Li7Nb12N24 (space group No. 2) was studied in DFT (PBEsol), where its Debye temperature from elastic constants equals 432.5 K.
WOs2Ni (space group P4/mmm) was studied in DFT (PBEsol), where its density equals 19.19 g/cm³, its average nearest-neighbor distance ⟨dNN⟩ equals 2.658 Å, its unit-cell edge length a equals 3.816 Å, its c equals 3.701 Å and its mean bond length between the Os site and its 12 nearest neighbours equals 2.671 Å.
AuInGa4Se8 (space group No. 111) was studied in PBEsol0, where its theoretical bandgap equals 1.55 eV.
Cd3Mg3S2Se4 (space group No. 156) was studied in DFT-LDA (remark: doubtful: it includes the strain energy of another functional's geometry), where its formation energy per atom equals -0.94 eV atom⁻¹.
Within PET-OMAD-S (machine-learned potential), RhAlCu2 (space group Pmm2) is found to have an arithmetic mean of the Voigt and Reuss shear moduli of 65.02 GPa, a Young's modulus E in the Hill approximation of 171.7 GPa, a νH of 0.320, a speed of sound (longitudinal, polycrystalline) of 5.407 km/s, a polycrystalline transverse sound velocity of 2.782 km/s and a Debye temperature from elastic constants of 397.6 K.
Mg2MnBr6 (space group No. 148) was studied in r2SCAN+rVV10, where its formation energy per atom equals -1.76 eV atom⁻¹.
Within HSE06 hybrid DFT, AuCd2GaS4 (space group No. 121) is found to have a theoretical minimum direct energy gap of 1.445 eV and a mh* (harmonic average over directions) of 0.525 m_0.
ordered CdS0.6Te0.4 (space group No. 44) (ε_biax = -0.75% in the (010) plane) was studied in HSE06 hybrid DFT, where its theoretical bandgap equals 1.10 eV. In the lab, CdS0.6Te0.4 (alloy) shows an optical gap of 1.54 eV (film, direct allowed transition, Tauc plot).
monoclinic Y2O3 (space group C2/m) was studied in r2SCAN meta-GGA, where its mh* (harmonic average over directions) equals 1.357 m_0.
Within r2SCAN+rVV10, Cd2Sn3ZnO6 (space group P4mm) is found to have a mh* (harmonic average over directions) of 0.575 m_0.
Within DFT (PBEsol), Au3AgSn4 (space group No. 146) is found to have a unit-cell edge length a of 8.644 Å, a c of 7.920 Å, a density of 11.41 g/cm³ and an average nearest-neighbor distance ⟨dNN⟩ of 2.840 Å.
Within SG4, LiTaO3 (space group No. 62) (under 3 GPa) is found to have a mh* (harmonic average over directions) of 2.915 m_0.
C52H62Si2 (space group No. 2) (under 3 GPa) was studied in r2SCAN+D3(BJ), where its unit-cell edge length a equals 7.062 Å, its cell parameter along the b axis equals 7.621 Å, its c equals 17.51 Å, its density equals 1.365 g/cm³, its average nearest-neighbor distance ⟨dNN⟩ equals 1.146 Å and its minimum distance from Si to its nearest neighbors equals 1.808 Å. In the lab, C52H62Si2 (P-1) shows a = 7.7, b = 8.246, c = 17.916 Å (single crystal, 123 K, single-crystal X-ray diffraction, on the paper's own axes).
Within BEEF-vdW, NaHSe (space group No. 11) is found to have an electron effective mass of 0.28 m_0.
Within HSE06 hybrid DFT, CuCNSe (space group No. 186) is found to have a theoretical minimum direct energy gap of 3.142 eV and a median optical transition energy E_med of 6.686 eV.
Mg2BeCd3Te6 (space group P3m1) (-1.5% biaxial strain in the (0001) plane, other dimensions held) was studied in DFT (PBEsol), where its mh* (harmonic average over directions) equals 0.277 m_0, its E_strained − E_unstrained equals 4.515 meV per atom and its mean in-plane stress (negative in compression) equals -1.450 GPa.